Task: estimate the r²SCAN result for MgVN2 (space group R-3m) (spins ferromagnetic) (remark: doubtful).
Answer: elastic constant C44 144.3 GPa, Poisson's ratio (Voigt–Reuss–Hill average) 0.199, longitudinal wave speed cL in a polycrystal 9.754 km s⁻¹, S-wave velocity of the polycrystalline material 5.979 km s⁻¹ and θD from the mean sound velocity 937.3 K

Task: estimate the PET-OMat-S (machine-learned potential) result for Fe2SbZr (space group #194) (remark: not the ground state).
Answer: elastic constant C44 47.18 GPa, Poisson's ratio (Voigt–Reuss–Hill average) 0.303, longitudinal wave speed cL in a polycrystal 4.933 km s⁻¹, S-wave velocity of the polycrystalline material 2.624 km s⁻¹ and θD from the mean sound velocity 344.0 K

Task: estimate the GGA-PBEsol result for CrF6Tl (space group #148).
Answer: elastic constant C44 5.29 GPa and maximum local spin moment 0.937 Bohr magnetons

Q: What does PET-MAD-S 1.6 (machine-learned potential) give for BiPd6Te2 (space group #107)?
A: The elastic constant C44 is 25.08 GPa, the Poisson's ratio (Voigt–Reuss–Hill average) is 0.385, the longitudinal wave speed cL in a polycrystal is 3.467 km s⁻¹, the S-wave velocity of the polycrystalline material is 1.500 km s⁻¹ and the θD from the mean sound velocity is 186.8 K.

Q: What does GGA-PBEsol give for PbSe (space group #160)?
A: The elastic constant C44 is 8.89 GPa.

Task: estimate the r²SCAN result for AsHgSb (space group #156) (remark: doubtful: it relaxed to a cell whose proportions differ from the given one's by over 8%).
Answer: elastic constant C44 9.01 GPa, Poisson's ratio (Voigt–Reuss–Hill average) 0.286, longitudinal wave speed cL in a polycrystal 2.090 km s⁻¹, S-wave velocity of the polycrystalline material 1.144 km s⁻¹ and θD from the mean sound velocity 126.3 K

Q: What does SevenNet-0 (machine-learned potential) give for HgMg4O5 (space group #87)?
A: The elastic constant C44 is 83.60 GPa, the Poisson's ratio (Voigt–Reuss–Hill average) is 0.311, the longitudinal wave speed cL in a polycrystal is 6.409 km s⁻¹, the S-wave velocity of the polycrystalline material is 3.356 km s⁻¹ and the θD from the mean sound velocity is 504.6 K.

Task: estimate the PET-OMAD-S (machine-learned potential) result for CuGa2PSe2 (space group I-4m2).
Answer: elastic constant C44 45.59 GPa, Poisson's ratio (Voigt–Reuss–Hill average) 0.299, longitudinal wave speed cL in a polycrystal 4.745 km s⁻¹, S-wave velocity of the polycrystalline material 2.541 km s⁻¹ and θD from the mean sound velocity 306.4 K

Q: What does MACE-MPA-0 (machine-learned potential) give for AlB2-type B2Cr (space group #191)?
A: The elastic constant C44 is 125.1 GPa, the Poisson's ratio (Voigt–Reuss–Hill average) is 0.219, the longitudinal wave speed cL in a polycrystal is 9.407 km s⁻¹, the S-wave velocity of the polycrystalline material is 5.645 km s⁻¹ and the θD from the mean sound velocity is 948.9 K.
When B2Cr (P6/mmm) is measured, the C44 is 143.1 GPa (single crystal, 300 K, rectangular parallelepiped resonance), the Poisson's ratio is 0.206 (single crystal, 300 K, rectangular parallelepiped resonance) and the Debye temperature is 690 K (calorimetric, low temperature, acoustic modes only convention, low-temperature heat capacity).

Task: estimate the MACE-MPA-0 (machine-learned potential) result for Pd3W (space group #123).
Answer: elastic constant C44 98.79 GPa, Poisson's ratio (Voigt–Reuss–Hill average) 0.319, longitudinal wave speed cL in a polycrystal 4.826 km s⁻¹, S-wave velocity of the polycrystalline material 2.489 km s⁻¹ and θD from the mean sound velocity 333.0 K

Q: What does PET-OMat-S (machine-learned potential) give for Al4InRhSc (space group #123)?
A: The elastic constant C44 is 48.75 GPa, the Poisson's ratio (Voigt–Reuss–Hill average) is 0.264, the longitudinal wave speed cL in a polycrystal is 5.842 km s⁻¹, the S-wave velocity of the polycrystalline material is 3.309 km s⁻¹ and the θD from the mean sound velocity is 417.3 K.

Task: estimate the MACE-MPA-0 (machine-learned potential) result for UAsS (space group P4/nmm).
Answer: elastic constant C44 62.47 GPa, Poisson's ratio (Voigt–Reuss–Hill average) 0.223, longitudinal wave speed cL in a polycrystal 4.353 km s⁻¹, S-wave velocity of the polycrystalline material 2.600 km s⁻¹ and θD from the mean sound velocity 315.5 K

Task: estimate the PET-OMat-S (machine-learned potential) result for Ge7Pb (space group #115).
Answer: elastic constant C44 38.71 GPa, Poisson's ratio (Voigt–Reuss–Hill average) 0.247, longitudinal wave speed cL in a polycrystal 3.982 km s⁻¹, S-wave velocity of the polycrystalline material 2.307 km s⁻¹ and θD from the mean sound velocity 256.6 K

Q: What does PET-OMat-S (machine-learned potential) give for BiScZr (space group #129)?
A: The elastic constant C44 is 18.33 GPa and the Poisson's ratio (Voigt–Reuss–Hill average) is 0.407.

Task: estimate the MACE-MPA-0 (machine-learned potential) result for MoNbO5 (space group #129).
Answer: elastic constant C44 30.98 GPa, Poisson's ratio (Voigt–Reuss–Hill average) 0.321, longitudinal wave speed cL in a polycrystal 5.448 km s⁻¹, S-wave velocity of the polycrystalline material 2.795 km s⁻¹ and θD from the mean sound velocity 377.1 K

Task: estimate the MACE-MPA-0 (machine-learned potential) result for CdMg2Ti (space group #123).
Answer: elastic constant C44 51.58 GPa and Poisson's ratio (Voigt–Reuss–Hill average) 0.268

Q: What does PET-OMat-S (machine-learned potential) give for F6RbRu (space group #166)?
A: The elastic constant C44 is 2.73 GPa, the Poisson's ratio (Voigt–Reuss–Hill average) is 0.348, the longitudinal wave speed cL in a polycrystal is 2.417 km s⁻¹, the S-wave velocity of the polycrystalline material is 1.165 km s⁻¹ and the θD from the mean sound velocity is 150.1 K.

Q: What does PET-OMAD-S (machine-learned potential) give for As3Ga2In4P3 (space group #156)?
A: The elastic constant C44 is 25.61 GPa, the Poisson's ratio (Voigt–Reuss–Hill average) is 0.293, the empirical-model Hv is 4.460 GPa, the longitudinal wave speed cL in a polycrystal is 4.458 km s⁻¹, the S-wave velocity of the polycrystalline material is 2.413 km s⁻¹ and the θD from the mean sound velocity is 274.2 K.

Task: estimate the SevenNet-0 (machine-learned potential) result for CoHf2 (space group #140) (constrained to the Ta2Co lattice).
Answer: elastic constant C44 25.24 GPa, Poisson's ratio (Voigt–Reuss–Hill average) 0.432, longitudinal wave speed cL in a polycrystal 4.096 km s⁻¹, S-wave velocity of the polycrystalline material 1.421 km s⁻¹ and θD from the mean sound velocity 192.4 K

Task: estimate the PET-OMat-S (machine-learned potential) result for NiSn4 (space group #152) (constrained to the IrSn4 lattice).
Answer: elastic constant C44 22.51 GPa, Poisson's ratio (Voigt–Reuss–Hill average) 0.331, longitudinal wave speed cL in a polycrystal 3.275 km s⁻¹, S-wave velocity of the polycrystalline material 1.647 km s⁻¹ and θD from the mean sound velocity 190.6 K

Task: estimate the SevenNet-l3i5 (machine-learned potential) result for C2SSbZr4 (space group #187).
Answer: elastic constant C44 60.60 GPa, Poisson's ratio (Voigt–Reuss–Hill average) 0.322, longitudinal wave speed cL in a polycrystal 5.841 km s⁻¹, S-wave velocity of the polycrystalline material 2.994 km s⁻¹ and θD from the mean sound velocity 388.4 K

Task: estimate the SevenNet-0 (machine-learned potential) result for MgSnBr6 (space group R-3).
Answer: elastic constant C44 12.68 GPa, Poisson's ratio (Voigt–Reuss–Hill average) 0.247, longitudinal wave speed cL in a polycrystal 2.869 km s⁻¹, S-wave velocity of the polycrystalline material 1.661 km s⁻¹ and θD from the mean sound velocity 175.1 K

Q: What does AM05 give for Heusler AlCu2Ti?
A: The elastic constant C44 is 113.2 GPa, the Poisson's ratio (Voigt–Reuss–Hill average) is 0.304, the longitudinal wave speed cL in a polycrystal is 6.094 km s⁻¹, the S-wave velocity of the polycrystalline material is 3.233 km s⁻¹ and the θD from the mean sound velocity is 454.7 K.

Q: What does MACE-MPA-0 (machine-learned potential) give for Cd3Hg5S4Se4 (space group #156)?
A: The elastic constant C44 is 11.24 GPa, the Poisson's ratio (Voigt–Reuss–Hill average) is 0.357, the longitudinal wave speed cL in a polycrystal is 3.070 km s⁻¹, the S-wave velocity of the polycrystalline material is 1.446 km s⁻¹ and the θD from the mean sound velocity is 158.2 K.